Computed values

- La3O4I (P4/mmm), on the lattice of La3O4At: PBEsol (remark: without LO-TO splitting) highest phonon wavenumber at q = 0 (without LO–TO splitting) 504 cm^-1
- As4 Be1 Ge2 Mg1 (I-4): SevenNet-l3i5 (machine-learned potential) (remark: without LO-TO splitting) highest phonon wavenumber at q = 0 (without LO–TO splitting) 450 cm^-1
- As3 Bi1 In4 (P-43m): PBEsol+D3 (remark: without LO-TO splitting) highest phonon wavenumber at q = 0 (without LO–TO splitting) 209 cm^-1
- Rb1 Sc1 Te2 (P6_3/mmc), (0001) biaxial strain, ε∥ = +1.6%, ε⊥ = 0: r2SCAN (remark: without LO-TO splitting) highest phonon wavenumber at q = 0 (without LO–TO splitting) 235 cm^-1
- I4 Li2 Zn1 (Cmmm): PBEsol (remark: doubtful: two programs disagree under PBEsol; without LO-TO splitting) highest phonon wavenumber at q = 0 (without LO–TO splitting) 290 cm^-1
- CdPb2SeTe2 (I-4m2): PBEsol (remark: without LO-TO splitting) highest phonon wavenumber at q = 0 (without LO–TO splitting) 143 cm^-1
- rhombohedral KNbO3: r2SCAN (remark: without LO-TO splitting) highest phonon wavenumber at q = 0 (without LO–TO splitting) 591 cm^-1 [observed: highest zone-centre phonon = 600 cm⁻¹ (A1(TO) frequency)]
- Ge2 Sb1 Tl1 (I-42d): r2SCAN (remark: without LO-TO splitting) highest phonon wavenumber at q = 0 (without LO–TO splitting) 204 cm^-1
- As1 In2 Sb1 (I-42d): r2SCAN (remark: without LO-TO splitting) highest phonon wavenumber at q = 0 (without LO–TO splitting) 212 cm^-1
- S10 Sn3 Ti2 (P-3m1), fixed Hf2Sn3S10 cell: rVV10 (remark: without LO-TO splitting) highest phonon wavenumber at q = 0 (without LO–TO splitting) 335 cm^-1
- Al5P2As3 (I-4m2), +2% biaxial strain in the (110) plane: r2SCAN (remark: without LO-TO splitting) highest phonon wavenumber at q = 0 (without LO–TO splitting) 444 cm^-1
- Al3 Hf2 W1 (R-3m): HISS (remark: without LO-TO splitting) highest phonon wavenumber at q = 0 (without LO–TO splitting) 498 cm^-1
- As1 Sb1 Sr4 (P4/mmm): HSE06 (remark: without LO-TO splitting) highest phonon wavenumber at q = 0 (without LO–TO splitting) 142 cm^-1
- Li2 Nb1 O6 Ta1 (Amm2): PBEsol (remark: without LO-TO splitting) highest phonon wavenumber at q = 0 (without LO–TO splitting) 874 cm^-1
- Mo2 N1 (P-31m): PBEsol (remark: without LO-TO splitting) highest phonon wavenumber at q = 0 (without LO–TO splitting) 625 cm^-1
- Bi1 Cu1 In1 (P6_3mc): HSE06 (remark: without LO-TO splitting) highest phonon wavenumber at q = 0 (without LO–TO splitting) 139 cm^-1